Task: estimate the PBE+U result for ScLaBiFeO6 in R3 (remark: not the ground state).
Answer: net magnetic moment 0.50 μB/atom

Q: What does DFT (PBE) give for a (100)-oriented film of vanadium oxide (VO2) (about 9 Å thick, with Se for the outermost O)?
A: The net magnetic moment is 0.35 μB/atom.

Q: What does DFT (PBE) give for FeAlGaF9 in P3m1?
A: The net magnetic moment is 0.42 μB/atom.

Task: estimate the DFT-LDA result for the (110) surface plane of iron cobalt nickel boride (FeCoNi2B2) in No. 42 (7.3 Å film).
Answer: net magnetic moment 0.55 μB/atom

Q: What does DFT (PBE) give for a (110)-oriented full-Heusler Ni2MnSn surface (8.6 Å film)?
A: The net magnetic moment is 1.10 μB/atom.

Q: What does rev-vdW-DF2 give for a free-standing 2D crystal of Fe2AsI in No. 99 (4 layers)?
A: The net magnetic moment is 1.15 μB/atom.

Task: estimate the r2SCAN+rVV10 result for a (100)-oriented tetragonal Fe2As surface (3.7 Å film).
Answer: net magnetic moment 1.91 μB/atom

Task: estimate the DFT (PBEsol) result for Li2MnTa3O8 in R3m.
Answer: net magnetic moment 0.31 μB/atom

Task: estimate the revPBE+D3(BJ) result for güggenite (MgCu2O3).
Answer: net magnetic moment 0.06 μB/atom

Q: What does DFT-LDA give for a (100)-oriented intermetallic CoFe surface in No. 65 (8.3 Å film)?
A: The net magnetic moment is 2.14 μB/atom.

Task: estimate the DFT (PBEsol) result for a (110)-oriented intermetallic FeAl surface in No. 221 (6.0 Å film).
Answer: net magnetic moment 0.80 μB/atom

Task: estimate the DFT (PBEsol) result for intermetallic TiNbFe4 in No. 186 (remark: doubtful).
Answer: net magnetic moment 0.20 μB/atom

Q: What does DFT-LDA give for a sheet of Mn4Se3Te in Amm2 (1 layer)?
A: The net magnetic moment is 0.73 μB/atom.

Task: estimate the PW91 result for L12-ordered Fe3Pt.
Answer: net magnetic moment 2.11 μB/atom
Experimentally, Fe0.75Pt0.25 (alloy, Fm-3m) has a saturation moment per atom of 2.2 μB (magnetization).

Q: What does LDA (VWN) give for a (0001)-oriented hcp Co surface (8.0 Å film)?
A: The net magnetic moment is 1.68 μB/atom.

Task: estimate the BLYP result for Ir2Co3 in Immm.
Answer: net magnetic moment 0.94 μB/atom

Q: What does TPSS give for CaMgMn3O8 in Cm?
A: The net magnetic moment is 0.69 μB/atom.

Task: estimate the DFT-LDA result for calcium manganese germanide (CaMn2Ge2) in No. 139.
Answer: net magnetic moment 0.88 μB/atom

Q: What does DFT (PBE) give for a (10-10)-oriented film of Ti (about 14 Å thick, with Ta for the outermost Ti)?
A: The net magnetic moment is 0.06 μB/atom.

Task: estimate the DFT (PBEsol) result for tungsten vanadium oxide (WVO4) in No. 65 (remark: not the ground state).
Answer: net magnetic moment 0.27 μB/atom

Q: What does r2SCAN meta-GGA give for a (100) film of MnAlGe (about 8 Å thick, with Cr for the outermost Mn)?
A: The net magnetic moment is 0.89 μB/atom.

Q: What does DFT (PBEsol) give for VPtSi in F-43m?
A: The net magnetic moment is 0.33 μB/atom.

Task: estimate the r2SCAN meta-GGA result for Mn3Cu3Sn2 in Amm2.
Answer: net magnetic moment 1.33 μB/atom

Q: What does DFT (PBE) give for B1 CeTe?
A: The net magnetic moment is 0.49 μB/atom.